{"formula": "TiMoSiC3", "sg": "P3m1", "xc": "r2SCAN meta-GGA", "lattice constant a [Å]": 3.278, "lattice constant c [Å]": 15.60}
{"formula": "In2O3", "sg": "C2/m", "measured": "In2O3 (R-3c): volume = 12.61 Å³/atom (diffraction)", "xc": "GGA-PBEsol", "volume [Å³/atom]": 13.2}
{"formula": "RbPtO6I", "sg": "P312", "case": "(11-20) surface, 7.8 Å film", "xc": "GGA-PBEsol", "electron affinity [eV]": 5.72}
{"formula": "CdZn6S7", "sg": "R3m", "case": "Bi atom occupying a Zn lattice site (site 2 of 6), 1 out of 18", "xc": "r2SCAN meta-GGA", "lattice constant a [Å]": 3.889, "lattice constant c [Å]": 66.99, "mean distance from the doped site to its 4 nearest neighbours [Å]": 2.806, "change in volume per atom [%]": 2.793}
{"formula": "Rh3CuAl2", "sg": "P4/mmm", "case": "Ga atom occupying an Al lattice site, 1 out of 8", "xc": "r2SCAN meta-GGA", "lattice constant a [Å]": 2.970, "lattice constant c [Å]": 8.877, "mean distance from the doped site to its 14 nearest neighbours [Å]": 2.742, "change in volume per atom [%]": 0.186}
{"formula": "Hf2TaAu", "sg": "P4/mmm", "case": "neutral Ta antisite on the Hf site, 32 atoms per supercell, pure elements as reference", "xc": "GGA-PBEsol", "remark": "doubtful: it relaxed to a cell whose proportions differ from the given one's by over 8%", "formation energy [eV]": 0.43}
{"formula": "CaAg2Ga2", "sg": "P4/nmm", "xc": "GGA-PBEsol", "remark": "without LO-TO splitting", "highest zone-center phonon frequency [cm-1]": 213}
{"formula": "NiAg2Cu4", "sg": "I4mm", "case": "(100) slab, slab thickness = 6.9 Å", "xc": "r2SCAN meta-GGA", "remark": "doubtful: the cells may differ in a second way, such as a distortion that only some of them made, so their differences needn't come from the stated change", "work function [eV]": 4.25}
{"formula": "HfRuSb", "sg": "F-43m", "case": "(110) slab, slab thickness = 8.8 Å", "xc": "GGA-PBEsol", "surface energy [J/m2]": 1.64}
{"formula": "ZrNi2Si", "case": "thin film exposing the (10-10) face, roughly 10 angstroms thick, using the ordered phase's crystallographic axes", "xc": "N12", "calculated band gap [eV]": 0.00}
{"formula": "Nb4AlB", "sg": "P4/mcc", "xc": "HSE06 hybrid DFT", "remark": "doubtful: it includes the strain energy of another functional's geometry", "formation energy [eV/atom]": -0.46}
{"formula": "VRhSb", "sg": "F-43m", "xc": "HSE06 hybrid DFT", "calculated band gap [eV]": 0.00}
{"formula": "WAs2", "sg": "C2/m", "case": "N atom occupying an As lattice site (6-fold site), 1 out of 24", "xc": "HSE06 hybrid DFT", "substitution energy [eV]": 2.01}
{"formula": "Nb3Ni5Sb5", "sg": "C2", "xc": "HSE06 hybrid DFT", "calculated band gap [eV]": 0.71}
{"formula": "Ta2RuCoSi2", "sg": "R-3m", "case": "neutral H interstitial, simulation box of 24 atoms", "xc": "MS0", "density of states within about 0.4 eV of the Fermi level [states/eV per atom]": 0.578}
{"formula": "RbAu3Si", "sg": "R3m", "case": "(11-20) slab, slab thickness = 6.8 Å", "xc": "TASK", "ionization energy [eV]": 3.38}
{"formula": "HfTi3C2N2", "sg": "R3m", "case": "(11-20) slab, slab thickness = 6.1 Å", "xc": "GGA-PBEsol", "work function [eV]": 3.55}
{"formula": "Hf2CoNi6", "sg": "C2/m", "xc": "r2SCAN+rVV10", "density of states within about 0.2 eV of the Fermi level [states/eV per atom]": 0.805, "spin polarisation near the Fermi level [%]": -28.72, "largest spin moment on one atom [μB]": 1.454}
{"formula": "MnCoGe", "sg": "Pnma", "xc": "HSE06 hybrid DFT", "remark": "doubtful: it includes the strain energy of another functional's geometry", "formation energy [eV/atom]": -0.07}
{"formula": "Ru5Rh", "case": "thin film exposing the (100) face, ~12 Å slab cut parallel to {10-11} of the hexagonal parent structure, with Co occupying the outermost Ru sites", "xc": "r2SCAN meta-GGA", "density of states within about 0.2 eV of the Fermi level [states/eV per atom]": 1.046, "spin polarisation near the Fermi level [%]": -6.17, "largest spin moment on one atom [μB]": 1.974}
{"formula": "PtBi2Se", "sg": "R-3m", "xc": "SevenNet-0 (machine-learned potential)", "remark": "doubtful: it relaxed to a cell whose proportions differ from the given one's by over 8%", "lowest optical phonon at the zone centre (negative if imaginary) [cm⁻¹]": 16.98}
{"formula": "CaAg2", "sg": "Imma", "case": "neutral Ca vacancy, 24-atom cell, Ag-rich", "xc": "GGA-PBEsol", "formation energy [eV]": 1.80}
{"formula": "reidite (ZrSiO4)", "sg": "I41/a", "case": "As substituting for O, 1 in 16", "xc": "HSE06 hybrid DFT", "lattice constant a [Å]": 4.847, "lattice constant c [Å]": 10.76, "mean distance from the doped site to its nearest neighbour [Å]": 2.244, "change in volume per atom [%]": 7.701}
{"formula": "GaBNP", "sg": "P3m1", "xc": "PET-OMat-S (machine-learned potential)", "volume [Å³/atom]": 12.0}